Simulation summary

PBE+D3(BJ) run on ordered AlSe0.5S0.5 (P-6m2, hexagonal), P-6m2 ordering, 0% unlike pairs finished: enthalpy of formation = -0.8 eV atom⁻¹
PBEsol run on ordered NbSe1.5S0.5, sheet finished: average DOS within approximately ±0.2 eV of the Fermi level = 0.804 states/eV per atom
EAM (force field) run on antifluorite Mg2Pb, (001) biaxial strain, ε∥ = +1.5%, ε⊥ = 0 finished: strain energy = 2.444 meV atom⁻¹, ⟨σ∥⟩ (tension positive) = 0.821 GPa
PBE run on spinel Sn3N4 finished: effective mass of electrons = 0.09 m_e
r²SCAN run on sphalerite ZnTe finished: Poisson's ratio (Voigt–Reuss–Hill average) = 0.280, longitudinal sound speed in the polycrystalline material = 3.868 km s⁻¹, shear sound speed (polycrystalline) = 2.139 km s⁻¹, Debye characteristic temperature from elastic data = 233.0 K [measured: Poisson's ratio 0.3 (isotropic average of measured elastic constants), longitudinal speed of sound 3.8 km/s (298 K), Debye temperature 230 K (calorimetric, low-temperature heat capacity)]
PET-MAD-S 1.6 (machine-learned potential) run on NaInS2 (R-3m, rhombohedral) finished: average volume per atom = 21 Å³/atom [measured: volume 20.76 Å³/atom (diffraction)]
r²SCAN+rVV10 run on TlGaSSe (P-6m2, hexagonal) finished: frequency of the lowest Γ-point optical mode (negative values denote imaginary frequencies) = 18.53 cm⁻¹
PBE run on In2NP (R3m, rhombohedral), (0001)-plane biaxial strain: +2% finished: computed VBM–CBM gap = 0.0 eV
PET-OMat-S (machine-learned potential) run on Ti6AlBSb (P-6) finished: compression modulus = 121 GPa
PBEsol run on Ag7In5 (Imm2, orthorhombic), uniaxial ε_[100] = +2.4%, ε⊥ = 0 finished: average DOS within approximately ±0.4 eV of the Fermi level = 0.269 states/eV per atom, uniaxial stress σ (positive in tension) = 2.328 GPa
PBE run on Zr2TaMoC4 (C2/m, monoclinic), (100)-plane biaxial strain: +3% finished: average volume per atom = 12 Å³/atom
PET-OMat-S (machine-learned potential) run on ordered Hf0.5Ti0.5Si2 (Amm2, orthorhombic), +1.5% axial strain in the [100] direction finished: average volume per atom = 15 Å³/atom